Computed values

HfPtSi2 in Pmn21 was studied in WC, where its D(E) averaged from about 0.2 eV below to about 0.2 eV above EF equals 0.301 states/eV per atom.
A (110) film of ZnSe (about 10 Å thick) was studied in DFT (PBEsol), where its cell length a equals 3.981 Å, its cell parameter along the b axis equals 5.631 Å, its mean nearest-neighbour (NN) spacing equals 2.401 Å and its thickness between the outermost atoms equals 8.299 Å.
The (0001) surface of In3Ni2 in P-3m1 (5.3 Å film) was studied in WC, where its D(E) averaged from about 0.2 eV below to about 0.2 eV above EF equals 0.621 states/eV per atom.
Within PET-OMat-S (machine-learned potential), In4NiO8Zn in F-43m is found to have a volume per atom of 13 Å³/atom.
Within DFT (r2SCAN), the (001) surface of monoclinic hafnia in P21/c (5.3 Å film) is found to have a CBM depth below vacuum of 2.6 eV. In the lab, HfO2 (phase not stated) shows an electron affinity of 2.7 eV.
Within PET-OMAD-S (machine-learned potential), C4Hf3Ti in Cmmm is found to have an E_f of -1.0 eV per atom.
A two-dimensional crystal of Ge2SSe in Pmc21 (4 layers) was studied in rev-vdW-DF2, where its theoretical min. direct gap equals 0.925 eV. Experimentally, bulk Ge2SSe (alloy, Pnma) has a smallest direct gap of 1.38 eV (polarised absorption and photoreflectance).
A neutral Ba vacancy in Ba2ZrNbO6 in P4/mmm (30-atom cell, from the pure elements) was studied in SevenNet-0 (machine-learned potential), where its formation energy equals 2.5 eV.
Within DFT (r2SCAN), a N dopant on an O site (site 2 of 3) in MgO3Zn2 in Cmc21 (16.7% N) (remark: doubtful) is found to have a total magnetization of the cell of 1 Bohr magnetons and a largest atomic spin magnetic moment of 0.537 Bohr magnetons.
An Al dopant on a Si site (site 4 of 4) in GeN4Si2 in Pm (1 in 8) was studied in PET-OMat-S (machine-learned potential), where its ΔE_sub equals 0.8 eV.
Within PBE+D3(BJ), Ag2LiCl2Br in P3m1 is found to have a theoretical widest band gap in the vicinity of the Fermi level of 1.752 eV and a theoretical occupied-unoccupied gap of 1.752 eV.
Within MACE-MPA-0+D3(BJ) (machine-learned potential), a Fe dopant on an Ir site in iridium monosilicide in P213 (1 in 16) is found to have a ΔE_sub of 0.2 eV.
Within vdW-DF2, the (010) surface of TiSi2-type titanium digermanide (4.3 Å film) is found to have a D(E) averaged from about 0.2 eV below to about 0.2 eV above EF of 0.711 states/eV per atom.
Cs4Ba3Na5 in Amm2 was studied in MACE-MPA-0 (machine-learned potential) (remark: doubtful: it relaxed to a cell whose proportions differ from the given one's by over 8%), where its E_f equals 0.1 eV per atom.
The (110) surface of CoSiV in F-43m (11.5 Å film) was studied in DFT (r2SCAN) (remark: doubtful: it includes the strain energy of another functional's geometry), where its surface energy σ equals 2.9 J/m².
The (100) surface of InN4Sc2Y in I-4m2 (11.6 Å film) was studied in DFT (r2SCAN), where its CBM depth below vacuum equals 2.5 eV.
As4Na4PdPt in C2/m was studied in DFT (PBE), where its D(E) averaged from about 0.4 eV below to about 0.4 eV above EF equals 0.183 states/eV per atom and its energy relative to the composition-weighted average of Na2PdAs2 and Na2PtAs2 in their Cmcm forms equals 2.519 meV/atom.
Within PBE+D3(BJ), a Sc dopant on a Sn site in MoS2Se2Sn in P3m1 (1 in 4) is found to have a ΔE_sub of -3.8 eV.
A neutral Si-on-Ti antisite in TiHf2Si6 in C222 (36-atom cell) was studied in DFT (PBEsol), where its average outward displacement of the defect's nearest neighbors equals 0.133 Å and its maximum atomic displacement in the host lattice equals 0.201 Å.
A two-dimensional crystal of 2H-tin(IV) sulfide in P-3m1 (1 layer) was studied in PBE+D3(BJ), where its theoretical min. direct gap equals 1.834 eV. Experimentally, bulk SnS2 (CdI2 type (C6), P-3m1) has a smallest direct gap of 2.88 eV (direct transition, optical absorption).
Within PBEsol+SOC, the (0001) surface of WSn2 in P6222 (12.5 Å film) (remark: doubtful: it includes the strain energy of another functional's geometry) is found to have a surface energy σ of 1.0 J/m².
The (100) surface of Rh2Ru5 in C2/m (8.8 Å film) was studied in DFT (r2SCAN), where its WF equals 4.8 eV.
A neutral Pb-on-Ge antisite defect (site 2 of 2) in C3Ge2Pb in P3m1 (24-atom cell, from the pure elements) was studied in DFT (PBEsol), where its formation energy equals 1.8 eV.
Within PBE+D3(BJ), AgBr4Sc in P2/m is found to have a volume per atom of 28 Å³/atom.